r²SCAN predicts that orthorhombic Nb3KO8 (space group No. 63) has a frequency of the highest optical mode at q = 0 neglecting LO–TO splitting of 993 cm^-1, a scattering efficiency S of the strongest band at Raman shifts from 700 to 1400 cm⁻¹ of 227.9 10⁻⁹ per cm and steradian, an integrated intensity of the strongest Raman peak between 700 and 1400 cm⁻¹ relative to the whole spectrum of 14 % and a total Raman scattering efficiency in the 700–1400 cm⁻¹ range (excluding LO modes) of 431.3 10⁻⁹ per cm and steradian.
r²SCAN predicts that CaCu3Zn2 (space group Cmmm) has a frequency of the highest optical mode at q = 0 neglecting LO–TO splitting of 242 cm^-1, a min. optical phonon freq. of 106 cm^-1 and a frequency of Ca vibrating in phase with its periodic images of 171.6 cm^-1.
r²SCAN gives tetragonal Fe2Ba4Se4I5 (space group No. 87) a frequency of the highest optical mode at q = 0 neglecting LO–TO splitting of 321 cm^-1, a fraction of the total IR intensity in the strongest line of 17 %, an IR intensity of the strongest mode of 256 km/mol per formula unit and a volume-normalised total infrared band strength of 2.79 km/mol per Å³.
r²SCAN predicts that tetragonal Hf2Ba3O7 (space group No. 139) has a frequency of the highest optical mode at q = 0 neglecting LO–TO splitting of 673 cm^-1, a scattering efficiency S of the strongest band at Raman shifts from 120 to 400 cm⁻¹ of 24.6 10⁻⁹ per cm and steradian, an integrated intensity of the strongest Raman peak between 120 and 400 cm⁻¹ relative to the whole spectrum of 24 % and a total Raman scattering efficiency in the 120–400 cm⁻¹ range (excluding LO modes) of 56.2 10⁻⁹ per cm and steradian.
r²SCAN gives Hf3SiO8 (space group I-42m) a frequency of the highest optical mode at q = 0 neglecting LO–TO splitting of 856 cm^-1, a position of the strongest Raman peak between 120 and 400 cm⁻¹ of 364 cm^-1, a scattering efficiency S of the strongest band at Raman shifts from 120 to 400 cm⁻¹ of 58.1 10⁻⁹ per cm and steradian, an integrated intensity of the strongest Raman peak between 120 and 400 cm⁻¹ relative to the whole spectrum of 22 % and a total Raman scattering efficiency in the 120–400 cm⁻¹ range (excluding LO modes) of 84.1 10⁻⁹ per cm and steradian.
r²SCAN gives tetragonal GaBe2Ti2 (space group No. 127) a frequency of the highest optical mode at q = 0 neglecting LO–TO splitting of 640 cm^-1, a min. optical phonon freq. of 138 cm^-1 and a root-mean-square vibrational frequency of 370 cm^-1.
r2SCAN+U gives monoclinic NiTeO4 (space group No. 14) a frequency of the highest optical mode at q = 0 neglecting LO–TO splitting of 767 cm^-1, a fraction of the total IR intensity in the strongest line of 16 %, an IR intensity of the strongest mode of 629 km/mol per formula unit and a volume-normalised total infrared band strength of 60.81 km/mol per Å³.
r2SCAN+U predicts that orthorhombic NiBaF4 (space group No. 36) has a frequency of the highest optical mode at q = 0 neglecting LO–TO splitting of 503 cm^-1, a fraction of the total IR intensity in the strongest line of 23 %, an IR intensity of the strongest mode of 301 km/mol per formula unit, a volume-normalised total infrared band strength of 14.85 km/mol per Å³ and a wavenumber of the most intense infrared absorption band of 230 cm^-1.
r²SCAN gives Zn3V2O8 (space group Cmce) a frequency of the highest optical mode at q = 0 neglecting LO–TO splitting of 899 cm^-1, a position of the strongest Raman peak between 700 and 1400 cm⁻¹ of 860 cm^-1, a scattering efficiency S of the strongest band at Raman shifts from 700 to 1400 cm⁻¹ of 983.8 10⁻⁹ per cm and steradian, an integrated intensity of the strongest Raman peak between 700 and 1400 cm⁻¹ relative to the whole spectrum of 53 % and a total Raman scattering efficiency in the 700–1400 cm⁻¹ range (excluding LO modes) of 1074.0 10⁻⁹ per cm and steradian.
r²SCAN predicts that tetragonal Ga6AgNa (space group No. 123) has a frequency of the highest optical mode at q = 0 neglecting LO–TO splitting of 233 cm^-1, a min. optical phonon freq. of 10 cm^-1 and a frequency of Na vibrating in phase with its periodic images of 109.7 cm^-1.
r2SCAN+U predicts that inverse spinel NiFe2O4 (space group Imma) has a frequency of the highest optical mode at q = 0 neglecting LO–TO splitting of 701 cm^-1, a fraction of the total IR intensity in the strongest line of 17 %, an IR intensity of the strongest mode of 920 km/mol per formula unit, a volume-normalised total infrared band strength of 75.67 km/mol per Å³ and a wavenumber of the most intense infrared absorption band of 543 cm^-1. In experiments on NiFe2O4 (alloy, Fd-3m), the highest zone-centre phonon is 705 cm⁻¹ (295 K, polarized Raman).
r2SCAN+rVV10 predicts that tetragonal Ag2KAsO4 (space group No. 121) has a frequency of the highest optical mode at q = 0 neglecting LO–TO splitting of 770 cm^-1.
r2SCAN+rVV10 predicts that 2H-SiC has a frequency of the highest optical mode at q = 0 neglecting LO–TO splitting of 848 cm^-1, a position of the strongest Raman peak between 700 and 1400 cm⁻¹ of 776 cm^-1, a scattering efficiency S of the strongest band at Raman shifts from 700 to 1400 cm⁻¹ of 73.0 10⁻⁹ per cm and steradian, an integrated intensity of the strongest Raman peak between 700 and 1400 cm⁻¹ relative to the whole spectrum of 49 % and a total Raman scattering efficiency in the 700–1400 cm⁻¹ range (excluding LO modes) of 146.2 10⁻⁹ per cm and steradian. As measured, SiC (3C (zinc blende), F-43m) has a highest zone-centre phonon of 797.5 cm⁻¹ (292 K, FTIR reflectance).
r²SCAN predicts that MgSnO3 (space group Pbca) has a frequency of the highest optical mode at q = 0 neglecting LO–TO splitting of 813 cm^-1, a strength of the most intense infrared absorption line from 770 to 1250 cm⁻¹, normalised to the whole-spectrum total of 1 %, an integrated molar absorption coefficient of the strongest IR line from 770 to 1250 cm⁻¹ of 42 km/mol per formula unit, an integrated infrared intensity per unit volume over the 770–1250 cm⁻¹ region of 1.18 km/mol per Å³ and a ν of the strongest IR band within 770–1250 cm⁻¹ of 784 cm^-1.
r2SCAN+rVV10 gives tetragonal InCa (space group No. 139) a frequency of the highest optical mode at q = 0 neglecting LO–TO splitting of 205 cm^-1.
r²SCAN gives baddeleyite-type ScOF a frequency of the highest optical mode at q = 0 neglecting LO–TO splitting of 677 cm^-1, a position of the strongest Raman peak between 120 and 400 cm⁻¹ of 359 cm^-1, a scattering efficiency S of the strongest band at Raman shifts from 120 to 400 cm⁻¹ of 61.3 10⁻⁹ per cm and steradian, an integrated intensity of the strongest Raman peak between 120 and 400 cm⁻¹ relative to the whole spectrum of 21 % and a total Raman scattering efficiency in the 120–400 cm⁻¹ range (excluding LO modes) of 172.4 10⁻⁹ per cm and steradian.